Simulation summary

Compound, Space group, System, Theory, Remark, Result, experimental value
Pu2Ni3Al, R-3m, -, r2SCAN, -, D_calc 12.14 g/cm³; energy relative to competing phases 34 meV/atom; cohesive energy per atom 4.39 eV/atom; density of states at the Fermi level 1.13 per eV per atom, -
In2Ti5N4, R-3m, (0001) surface, RPBE, -, dissociative adsorption barrier of gas-phase H2 (RPBE) 1.32 eV; RPBE transition-state energy for H2 dissociation 1.32 eV; dissociative chemisorption energy of H2 with fragments on neighbouring sites at the RPBE level 0.73 eV, -
cubic gallium(III) antimonide, -, (331) facet, r²SCAN+rVV10, may be polar, surface energy σ 0.85 J m-2, -
W2MoC3, P63/mmc, -, r2SCAN, -, magnetic moment per atom 0.00 μB per atom, -
PuNiSi3, P2/m, -, r2SCAN, -, largest local moment 4.70 μ_B; J_s 0.00 T; absolute DOS spin polarization at E_F 0.0 %; E(lowest non-FM order) − E(FM) -52.6 meV per magnetic atom, -
LaTi3SnBi3, Fmmm, -, r2SCAN, -, average surface energy γ_avg of the Wulff particle 0.65 J m-2; area fraction of the dominant facet family in the Wulff shape 55 %; Wulff shape flatness 2.52; elongation of the equilibrium crystal shape 1.03; sphericity of the equilibrium crystal shape 0.79; formation energy of a 5-nanometer particle -0.406 eV/atom, -
Zn3S2F2, C2, -, r²SCAN+rVV10, -, D_calc 4.35 g/cm³; cohesive energy per atom 3.49 eV/atom, -
Cu2O doped to 10^17.1 cm⁻³ with sodium and grown at 1000 °C with the anion chemical potential a fraction 0.62 of the way from the anion-poor to the anion-rich limit, -, -, HSE06 defect energies in mass-action equilibrium, -, log₁₀ of the concentration of compensating charges in cm⁻³ 14.81, -
Ba2Rh3In, R-3m, -, r2SCAN, -, V/N 22.0 Å3/atom, -
CsSc5AlTe2, P4/mmm, -, PBE, -, largest local moment 0.32 μ_B; J_s 0.09 T; absolute DOS spin polarization at E_F 42 %; E(lowest non-FM order) − E(FM) 0.0 meV per magnetic atom, -
PrNi4In, F-43m, -, "a learned potential, Reuss's bound at 300 K, on a structure that the potential relaxed and DFT didn't", -, MLFF Reuss bound on the bulk modulus at T = 300 K 120.6 GPa, -
Al5O6(BO3), Cmc21, -, r2SCAN, -, theoretical band gap E_g 5.63 eV, -
H–Si–NH–Si(O)(O)–SH dimer structure, -, -, PBE, -, destabilisation due to strain and steric congestion 0.54 eV per dimer; ionization energy E_I 4.37 eV, -
LiScS2, R-3m, -, r2SCAN, -, D_calc 2.69 g/cm³; cohesive energy per atom 4.90 eV/atom, -
Rb2LiTlCl6, Fm-3m, (110) facet, r²SCAN+rVV10, -, semilocal IP 7.77 eV; E_vac − E_CBM (semilocal DFT) 5.66 eV, -
ErScRu2, P4/mmm, -, PBEsol, -, V/N 17.0 Å3/atom, -
Sr2Pt2Cd, Immm, -, r2SCAN, -, magnetic moment per atom 0.00 μB per atom, -
CuScSe2, P3m1, -, HSE06, -, theoretical band gap E_g 1.56 eV, -
GdBO3, Pnma, -, r2SCAN, the magnetic order is undecided, largest local moment 6.88 μ_B; J_s 0.00 T; E(lowest non-FM order) − E(FM) 0.0 meV per magnetic atom, "GdBO3 (C2/c): saturation moment per atom 1.32 μB (powder, 2 K, magnetisation saturated in 9 T)"
HgZr2TiS6, P-3m1, (0001) surface, r2SCAN, -, surface energy σ 0.04 J m-2, -
vacancy-ordered double perovskite caesium hafnium chloride, -, gap: HSE06, "the Bethe-Salpeter equation (on r²SCAN's bands, from HSE06's gap)", -, energy of the lowest optically active exciton (with E_g from HSE06) 3.97 eV, -
hexagonal zinc metatitanate, -, -, r²SCAN+rVV10, -, D_calc 5.24 g/cm³; energy relative to competing phases -4 meV/atom; cohesive energy per atom 5.74 eV/atom, density 5.16 g/cm³
Pr2FeCoSi6, Amm2, "(110) facet, no spin", r2SCAN, -, surface energy σ 1.35 J m-2, -
Au2InGa2Pb, R3m, (01-15) facet, r²SCAN+rVV10, -, surface energy σ 0.68 J m-2, -
ZrAsTe, Immm, -, r²SCAN+rVV10, -, formation enthalpy -1.04 eV/atom, -
CrB-type ThIr, -, (010) facet, PBE, -, electron work function 3.86 eV, -
Na2DyCl5, P21/c, -, r²SCAN+rVV10, -, energy relative to competing phases 28 meV/atom, -
CsPaO3, R-3, -, r²SCAN+rVV10, -, formation enthalpy -3.29 eV/atom, -
Mo4ZnB4, P-4m2, (001) surface, r²SCAN+rVV10, -, surface energy σ 1.34 J m-2, -
L12 Pt3Ga, Pm-3m, (221) surface, r2SCAN, -, surface energy σ 1.73 J m-2, -
"SnSe, doped with 10^20.37 cm⁻³ K, grown at 670 °C with anion share 1", -, -, VASP (PBEsol with hybrid band edges), -, log10 p (cm^-3) 20.37; acceptor ionisation energy 0.00335 eV; log₁₀ of the concentration of compensating charges in cm⁻³ 17.85; dopant chemical potential relative to saturation 0.228 eV, -
Ca2LaPtGe2, Pnma, (101) facet, r2SCAN, -, surface energy σ 0.58 J m-2, -